## Ca2ZrSnN4 in P2/m, at 6 GPa
vdW-DF-cx results
volume per atom: 12.7 Å³/atom

## La3Bi6SbAs2 in C2/m, +1% biaxial strain in the (010) plane
HISS+SOC results
theoretical VBM–CBM gap: 0.00 eV

## tetragonal Pt₂Ta in I4/mmm
hybrid DFT (HSE06) results
theoretical VBM–CBM gap: 0.00 eV

## tetragonal Mo₇Nb in I4/mmm
DFT-PBEsol results
theoretical VBM–CBM gap: 0.00 eV

## tetragonal LaMoN₂ in P4/mmm
DFT-PBEsol results
B_0: 197 GPa

## tetragonal NbPdZr₂ in P4/mmm
hybrid DFT (HSE06) results
theoretical VBM–CBM gap: 0.00 eV

## cubic BH₄Rb in F-43m
DFT (r2SCAN) results
theoretical E_g (direct): 6.585 eV

## ZrSn2Se6 in R-3, on the lattice of TiSn2Se6
DFT (LDA) results
density of electronic states g(E) within roughly 0.2 eV on either side of the Fermi level: 0.352 states/eV per atom

## AgInTe2O8 in C2/m
SevenNet-0 (machine-learned potential) results
lowest zone-centre optic mode frequency (negative when imaginary): 42.45 cm-1

## tetragonal Ag₂MgSe₄Sn in I-42m, biaxially strained by +1% in the (100) plane, cell otherwise fixed
hybrid DFT (HSE06) results
nearest-neighbor distance averaged over all atoms: 2.599 Å
shortest Mg nearest-neighbour distance: 2.626 Å
d_max from Mg to its first coordination shell: 2.626 Å

## tetragonal PdRu₂Si₂ in P4/mbm
DFT (LDA) results
density of electronic states g(E) within roughly 0.2 eV on either side of the Fermi level: 0.573 states/eV per atom

## tetragonal CuHfMoZr in P4mm
SevenNet-0 (machine-learned potential) results
remark: doubtful: it relaxed to a cell whose proportions differ from the given one's by over 8%
polycrystalline shear modulus in the Voigt-Reuss-Hill approximation: 16.75 GPa
VRH Young's modulus: 47.71 GPa
elastic stiffness coefficient c11: 164.3 GPa
elastic stiffness coefficient c12: 106.0 GPa
elastic stiffness coefficient c13: 93.79 GPa
elastic stiffness coefficient c33: 98.33 GPa

## orthorhombic ordered Cd₀.₂₅Zn₀.₂₅Hg₀.₅S₀.₂₅Te₀.₇₅ in Amm2
hybrid DFT (HSE06) results
theoretical E_g (direct): 0.668 eV

## hexagonal BaNiO₃ in P6₃mc, ε_biax = -1% in the (0001) plane
DFT (r2SCAN) results
remark: doubtful
volume per atom: 13.0 Å³/atom
experimental value: unstrained BaNiO3 (P63mc): volume 13.20 Å³/atom (diffraction)

## tetragonal Au₂RhY in I4/mmm
MACE-MPA-0 (machine-learned potential) results
E_f: -0.65 eV per atom

## InGa2AlAs4 in Pmm2, on the lattice of InGa2AlP4
GW (G0W0@PBEsol) results
theoretical E_g (direct): 1.769 eV